Calculated properties

Task: estimate the DFT-PBEsol result for TiRuFeGe (F-43m, #216).
Answer: VRH shear modulus G 120.2 GPa, E_Hill 309.1 GPa, elastic stiffness c11 407.3 GPa, elastic stiffness c12 156.9 GPa, elastic stiffness c44 117.0 GPa and ν_VRH 0.286

Q: What does r2SCAN-L give for A15 Ta3Sn (uniaxially strained by -1.5% along [111])?
A: The volume per atom is 18.7 Å³/atom.
When unstrained Ta3Sn (Pm-3n) is measured, the volume is 18.36 Å³/atom (diffraction).

Q: What does SG4 give for Mg3Ir2RhSn3 (P-62m, #189) (at the lattice parameters of Mg3Ir2RhGa3)?
A: The DOS within ~0.2 eV of EF is 0.368 states/eV per atom.

Task: estimate the DFT-HSE06 result for ZrHf2CN2 (Imm2, #44) (remark: doubtful: it includes the strain energy of another functional's geometry).
Answer: enthalpy of formation -1.61 eV/atom

Q: What does DFT (LDA) give for Au5Ag (P4/mmm, #123)?
A: The volume per atom is 16.5 Å³/atom.

Q: What does DFT-r2SCAN give for ordered Sr0.5Ba0.5 (Pm-3m, #221)?
A: The volume per atom is 60.9 Å³/atom.

Task: estimate the PET-OMat-S (machine-learned potential) result for LaYCo (Immm, #71) (pressure: 6 GPa).
Answer: volume per atom 23.2 Å³/atom

Task: estimate the CAM-B3LYP result for CsRb2AsF6 (R3).
Answer: min. optical phonon freq. at Γ (imag. as negative) 59.52 cm⁻¹

Q: What does DFT-r2SCAN give for Sr6SiGeO2 (Imm2, #44) (pressure: 1 GPa)?
A: The volume per atom is 25.2 Å³/atom.

Q: What does DFT (LDA) give for BaCdO2 (R-3m, #166) (remark: without LO-TO splitting)?
A: The highest phonon wavenumber at q = 0 (without LO–TO splitting) is 420 cm⁻¹.

Task: estimate the HSE12 result for Mo2VRh (P4/mmm) (on the lattice of Ta2VRh).
Answer: computed band gap 0.00 eV

Task: estimate the DFT-r2SCAN result for ZrTe2 (Fd-3m, #227).
Answer: min. optical phonon freq. at Γ (imag. as negative) 56.66 cm⁻¹

Task: estimate the DFT-PBEsol result for SrO2 (Cmcm, #63) (-1% equibiaxial strain in (001)) (remark: without LO-TO splitting).
Answer: highest phonon wavenumber at q = 0 (without LO–TO splitting) 909 cm⁻¹
In experiments on unstrained SrO2 (I4/mmm), the highest zone-centre phonon is 865 cm⁻¹ (powder, Raman).

Q: What does DFT-HSE06 give for A15 V3Pb (Pm-3n)?
A: The min. optical phonon freq. at Γ (imag. as negative) is 64.01 cm⁻¹.

Task: estimate the DFT-HSE06 result for CaCo2Ge2 (I4/mmm, #139).
Answer: computed band gap 0.00 eV

Task: estimate the DFT-PBEsol result for HfTi3Si2C6 (P3m1, #156) (+1.5% equibiaxial strain in (0001)) (remark: without LO-TO splitting).
Answer: highest phonon wavenumber at q = 0 (without LO–TO splitting) 785 cm⁻¹

Task: estimate the SCAN result for Ge3Sn4 (R3m, #160).
Answer: DOS within ~0.4 eV of EF 0.099 states/eV per atom

Q: What does TM give for Sr2SiGeN4 (I-4, #82)?
A: The directional harmonic mean hole mass ⟨1/mh*⟩⁻¹ is 1.557 m_e and the formation energy referenced to the I-42d phases of SrGeN2 and SrSiN2 is 4.551 meV/atom.

Q: What does DFT-PBEsol give for Ni2CuAl (Pmmm, #47)?
A: The volume per atom is 11.2 Å³/atom.

Q: What does evGW0@r2SCAN give for Sr2ZrO4 (Pbam, #55)?
A: The computed smallest valence-to-conduction band gap at the same k-point is 5.468 eV.

Q: What does DFT (LDA) give for SnS2 (Fd-3m, #227) (uniaxially strained by -2.4% along [001]) (remark: without LO-TO splitting)?
A: The highest phonon wavenumber at q = 0 (without LO–TO splitting) is 323 cm⁻¹.
Experimentally, unstrained SnS2 (P-3m1) has a highest zone-centre phonon of 339 cm⁻¹ (single crystal, room-temperature far-infrared reflectivity).

Q: What does rMS-RPBEl give for KCd2InSe2S2 (Fmm2, #42) (remark: doubtful: it relaxed to a cell whose proportions differ from the given one's by over 8%)?
A: The enthalpy of formation is -0.66 eV/atom.

Q: What does DFT-r2SCAN give for ordered Ta5Mo0.5W0.5 (C2/m, #12) (-0.75% equibiaxial strain in (001))?
A: The length of lattice vector a is 5.667 Å, the b-axis length is 9.155 Å, the unit-cell parameter c is 8.559 Å, the calculated density is 16.54 g/cm^3, the mean nearest-neighbour distance is 2.799 Å and the shortest Mo–neighbor distance in the first coordination shell is 2.772 Å.

Task: estimate the DFT (LDA) result for ZrNbMoN3 (P6_322, #182).
Answer: DOS within ~0.4 eV of EF 0.303 states/eV per atom